DFT results

* LaScBi2O6 (R3), point defect Sn_Bi (site 2 of 2), 1 of 6 replaced: N12-SX calculated largest gap near EF 1.744 eV, calculated gap between the highest occupied and lowest unoccupied levels 1.609 eV, total spin moment per cell 1 μB, maximum local spin moment 0.401 μB
* Sn3PtS7Te (R3m), point defect Cr_Pt, 1 of 4 replaced: HSE06 hybrid DFT calculated largest gap near EF 0.717 eV, calculated gap between the highest occupied and lowest unoccupied levels 0.000 eV, total spin moment per cell 2 μB, maximum local spin moment 2.980 μB
* GeS2 (germanium disulphide) (I-42d): HSE06 hybrid DFT calculated largest gap near EF 3.785 eV, calculated gap between the highest occupied and lowest unoccupied levels 3.785 eV [experimental value: GeS2 (amorphous): optical gap 3.15 eV]
* ilmenite-type magnesium metagermanate (R-3), point defect Au_Mg, 1 of 8 replaced: r2SCAN+D3(BJ) calculated largest gap near EF 2.103 eV, calculated gap between the highest occupied and lowest unoccupied levels 0.000 eV [experimental value: undoped MgGeO3 (Pbca): optical gap 5.68 eV (polycrystal, 295 K, diffuse reflectance)]
* Sn2GeSi3N8 (Cm), C substituting for N (site 1 of 6), 1 in 16: r2SCAN+rVV10 calculated largest gap near EF 1.028 eV, calculated gap between the highest occupied and lowest unoccupied levels 0.051 eV
* Pb7S2Se2Te3 (P-1): optB88-vdW calculated largest gap near EF 0.487 eV, calculated gap between the highest occupied and lowest unoccupied levels 0.487 eV
* ScIn2AlN4 (R3m), Hg substituting for Al, 1 in 4: HSE06 hybrid DFT calculated largest gap near EF 1.082 eV, calculated gap between the highest occupied and lowest unoccupied levels 0.000 eV, total spin moment per cell 1 μB, maximum local spin moment 0.200 μB
* ordered PbS0.875Se0.125 (Cmmm), point defect Sn_Pb (site 4 of 4), 6.25% Sn-doped: r2SCAN+rVV10 calculated largest gap near EF 0.369 eV, calculated gap between the highest occupied and lowest unoccupied levels 0.369 eV
* CdHg5Te6 (P3m1), neutral point defect Hg_Te (site 3 of 6), 36-atom supercell: HSE06 hybrid DFT calculated largest gap near EF 0.334 eV, calculated gap between the highest occupied and lowest unoccupied levels 0.000 eV
* Al4CO4 (aluminium tetraoxycarbide) (Cmc2_1): r2SCAN+D3(BJ)-ATM calculated largest gap near EF 4.364 eV, calculated gap between the highest occupied and lowest unoccupied levels 4.364 eV
* KBrF4 (potassium tetrafluoridobromate(III)) (I4/mcm): HSE06 hybrid DFT calculated largest gap near EF 5.287 eV, calculated gap between the highest occupied and lowest unoccupied levels 5.287 eV
* Na4NiTeO6 (P-1): SCAN+rVV10 calculated largest gap near EF 2.399 eV, calculated gap between the highest occupied and lowest unoccupied levels 2.399 eV
* monoclinic Cu2SiS3, vanadium dopant on a Si site, 25% V-doped: HSE06 hybrid DFT calculated largest gap near EF 0.855 eV, calculated gap between the highest occupied and lowest unoccupied levels 0.855 eV, total spin moment per cell 1 μB, maximum local spin moment 1.186 μB [experimental value: undoped Cu2SiS3 (Cc): band gap 2.56 eV (powder)]
* SiSe2 (silicon(IV) selenide) (C2/m): r2SCAN+D3(BJ) (remark: doubtful: it relaxed to a cell whose proportions differ from the given one's by over 8%) calculated largest gap near EF 2.060 eV, calculated gap between the highest occupied and lowest unoccupied levels 2.060 eV [experimental value: SiSe2 (phase not stated): band gap 2.4 eV]
* rock salt magnesium monoxide, point defect Se_Mg, 1 of 27 replaced: BEEF-vdW calculated largest gap near EF 1.899 eV, calculated gap between the highest occupied and lowest unoccupied levels 0.881 eV [experimental value: undoped MgO (Fm-3m): band gap 7.7 eV (approximate)]
* CdGa2SnAs4 (I-42m), point defect Pb_Sn, 1 of 5 replaced: HSE06 hybrid DFT calculated largest gap near EF 0.460 eV, calculated gap between the highest occupied and lowest unoccupied levels 0.460 eV
* B1 burnt lime, point defect Sn_Ca, 1 of 16 replaced: GW (G0W0@PBEsol) calculated largest gap near EF 3.740 eV, calculated gap between the highest occupied and lowest unoccupied levels 3.740 eV [experimental value: undoped CaO (rocksalt, Fm-3m): band gap 6.9 eV]
* MgZrIrAl (F-43m): HSE06 hybrid DFT calculated largest gap near EF 1.459 eV, calculated gap between the highest occupied and lowest unoccupied levels 1.459 eV
* MgMnBi2S4Br2 (C2/m): r2SCAN meta-GGA (remark: not the ground state) calculated largest gap near EF 1.647 eV, calculated gap between the highest occupied and lowest unoccupied levels 1.647 eV
* WSSe (P-6m2): HSE06+D3(BJ) calculated largest gap near EF 1.233 eV, calculated gap between the highest occupied and lowest unoccupied levels 1.233 eV [experimental value: WSSe (P3m1): optical gap 1.89 eV (film, 1 layer, 4 K, reflectance contrast and photoluminescence)]
* Cu2CdSiS4 (Pmn21), Nb substituting for Cd, 1 in 4: HSE06 hybrid DFT calculated largest gap near EF 1.047 eV, calculated gap between the highest occupied and lowest unoccupied levels 0.938 eV, total spin moment per cell 1 μB, maximum local spin moment 0.665 μB [experimental value: undoped Cu2CdSiS4 (orthorhombic, Pmn21): band gap 2.45 eV]
* SrPb2O2Cl2 (C2/m), neutral point defect V_Pb, 28-atom supercell: HSE06 hybrid DFT calculated largest gap near EF 1.872 eV, calculated gap between the highest occupied and lowest unoccupied levels 1.701 eV
* In3Se2S (C2/m): HSE06+D3(BJ) calculated largest gap near EF 1.819 eV, calculated gap between the highest occupied and lowest unoccupied levels 1.819 eV
* SC16 GaAs (Pa-3): r2SCAN0 calculated largest gap near EF 0.745 eV, calculated gap between the highest occupied and lowest unoccupied levels 0.745 eV [experimental value: GaAs (sphalerite, F-43m): band gap 1.42 eV (298 K)]